CdB2HfO6 in R-3
functional: MACE-MPA-0 (machine-learned potential)
single-crystal elastic constant C44: 45.06 GPa

NaCl-type zirconium monoboride
functional: GGA-PBE
single-crystal elastic constant C44: 55.00 GPa
direction-averaged Drude plasma frequency: 6.706 eV
orientation-averaged ρλ product: 7.279 10⁻¹⁶ Ω m²
ν_VRH: 0.279
speed of sound (longitudinal, polycrystalline): 6.879 km/s
shear sound speed (polycrystalline): 3.810 km/s

ScCdInO4 in R3m
functional: SevenNet-l3i5+D3(BJ) (machine-learned potential)
single-crystal elastic constant C44: 26.18 GPa
ν_VRH: 0.382
speed of sound (longitudinal, polycrystalline): 5.688 km/s
shear sound speed (polycrystalline): 2.490 km/s
θ_D from the mean sound velocity: 347.6 K

Mn3FeCo12 in P4/mmm
functional: MEAM (force field)
single-crystal elastic constant C44: 96.82 GPa

HgCdSe2 in P3m1
functional: PET-OMat-S (machine-learned potential)
single-crystal elastic constant C44: 12.95 GPa
ν_VRH: 0.343
speed of sound (longitudinal, polycrystalline): 3.102 km/s
shear sound speed (polycrystalline): 1.517 km/s
θ_D from the mean sound velocity: 162.6 K

Cu2ZrPd in P4/mmm
functional: EAM (force field)
single-crystal elastic constant C44: 80.88 GPa
ν_VRH: 0.387
speed of sound (longitudinal, polycrystalline): 4.543 km/s
shear sound speed (polycrystalline): 1.952 km/s
θ_D from the mean sound velocity: 266.9 K

Co2NCl in P-4m2
functional: GGA-PBEsol
single-crystal elastic constant C44: 13.08 GPa
ν_VRH: 0.390
speed of sound (longitudinal, polycrystalline): 5.490 km/s
shear sound speed (polycrystalline): 2.333 km/s
θ_D from the mean sound velocity: 341.3 K

RuCoVSi6 in P3m1
functional: PET-OMat-S (machine-learned potential)
single-crystal elastic constant C44: 102.8 GPa

ordered Cd0.5Hg0.5S0.5Se0.5 in P3m1
functional: GGA-PBE
single-crystal elastic constant C44: 12.78 GPa
ν_VRH: 0.358
speed of sound (longitudinal, polycrystalline): 3.289 km/s
shear sound speed (polycrystalline): 1.548 km/s
θ_D from the mean sound velocity: 170.0 K

Co6RuPtC2 in P4/mmm
functional: MACE-MPA-0 (machine-learned potential)
single-crystal elastic constant C44: 84.17 GPa

Zr3PtS8 in R-3m
functional: PET-MAD-S 1.6 (machine-learned potential)
single-crystal elastic constant C44: 17.90 GPa
ν_VRH: 0.254
speed of sound (longitudinal, polycrystalline): 4.127 km/s
shear sound speed (polycrystalline): 2.371 km/s
θ_D from the mean sound velocity: 276.1 K

ZrOSe in P4/nmm
functional: SevenNet-0 (machine-learned potential)
single-crystal elastic constant C44: 59.42 GPa
ν_VRH: 0.344
speed of sound (longitudinal, polycrystalline): 5.673 km/s
shear sound speed (polycrystalline): 2.763 km/s
θ_D from the mean sound velocity: 371.6 K

SbInSe2Te in R3m
functional: PET-OMAD-S+D3(BJ) (machine-learned potential)
single-crystal elastic constant C44: 18.90 GPa
ν_VRH: 0.349

ordered Ba0.5Sr0.5ZrO3 in P4/mmm
functional: PET-OMAD-S (machine-learned potential)
single-crystal elastic constant C44: 72.06 GPa
ν_VRH: 0.258
speed of sound (longitudinal, polycrystalline): 6.856 km/s
shear sound speed (polycrystalline): 3.913 km/s
θ_D from the mean sound velocity: 532.9 K

ordered MnS0.5Se0.5 in P3m1
functional: MACE-MPA-0 (machine-learned potential)
single-crystal elastic constant C44: 12.93 GPa

ordered Ga0.5Al0.5Sb in R3m
functional: SevenNet-0 (machine-learned potential)
single-crystal elastic constant C44: 15.67 GPa
ν_VRH: 0.335
hardness (Vickers, empirical estimate): 2.541 GPa
speed of sound (longitudinal, polycrystalline): 3.804 km/s
shear sound speed (polycrystalline): 1.897 km/s
θ_D from the mean sound velocity: 203.5 K
lab value: Ga0.5Al0.5Sb (alloy, F-43m): Knoop hardness 335 kgf/mm² (polycrystal)

gold
functional: LDA
single-crystal elastic constant C44: 37.23 GPa
ν_VRH: 0.438
speed of sound (longitudinal, polycrystalline): 3.400 km/s
shear sound speed (polycrystalline): 1.130 km/s
θ_D from the mean sound velocity: 149.9 K
lab value: C44 42 GPa (fcc, 298 K), Poisson's ratio 0.44 (polycrystal, 295 K), longitudinal speed of sound 3.24 km/s (approximate), transverse speed of sound 1.2 km/s (approximate), Debye temperature 165 K (fcc)

ordered Sn0.5Si1.5GeC in P3m1
functional: PET-MAD-S 1.6 (machine-learned potential)
single-crystal elastic constant C44: 47.53 GPa
ν_VRH: 0.265
hardness (Vickers, empirical estimate): 8.821 GPa
speed of sound (longitudinal, polycrystalline): 6.322 km/s
shear sound speed (polycrystalline): 3.574 km/s
θ_D from the mean sound velocity: 461.2 K

wurtzite InAs in P63mc
functional: LDA
remark: doubtful
single-crystal elastic constant C44: 21.99 GPa
ν_VRH: 0.311
hardness (Vickers, empirical estimate): 3.886 GPa
speed of sound (longitudinal, polycrystalline): 4.055 km/s
shear sound speed (polycrystalline): 2.124 km/s
θ_D from the mean sound velocity: 234.0 K
lab value: InAs (F-43m): Poisson's ratio 0.28 (polycrystal), longitudinal speed of sound 4.35 km/s, transverse speed of sound 2.35 km/s, Debye temperature 248 K; InAs (sphalerite, F-43m): Vickers hardness 3.3 GPa

ordered Ga0.8Al0.2Sb in I-4m2
functional: PET-MAD-S 1.6 (machine-learned potential)
single-crystal elastic constant C44: 35.84 GPa
ν_VRH: 0.264
hardness (Vickers, empirical estimate): 4.156 GPa
speed of sound (longitudinal, polycrystalline): 4.048 km/s
shear sound speed (polycrystalline): 2.294 km/s
θ_D from the mean sound velocity: 247.1 K

AgCuAl2 in R3m
functional: EAM (force field)
single-crystal elastic constant C44: 32.32 GPa
ν_VRH: 0.355
speed of sound (longitudinal, polycrystalline): 5.127 km/s
shear sound speed (polycrystalline): 2.431 km/s
θ_D from the mean sound velocity: 325.4 K

In3GaAl3P7 in R3m
functional: MACE-MPA-0 (machine-learned potential)
single-crystal elastic constant C44: 30.51 GPa

WCoGe2Si2 in P4/mmm
functional: MACE-MPA-0 (machine-learned potential)
single-crystal elastic constant C44: 84.16 GPa
ν_VRH: 0.279
speed of sound (longitudinal, polycrystalline): 5.704 km/s
shear sound speed (polycrystalline): 3.160 km/s
θ_D from the mean sound velocity: 439.3 K

CuAl in Pm-3m, on the lattice of NiAl
functional: r²SCAN
single-crystal elastic constant C44: 105.8 GPa
ν_VRH: 0.415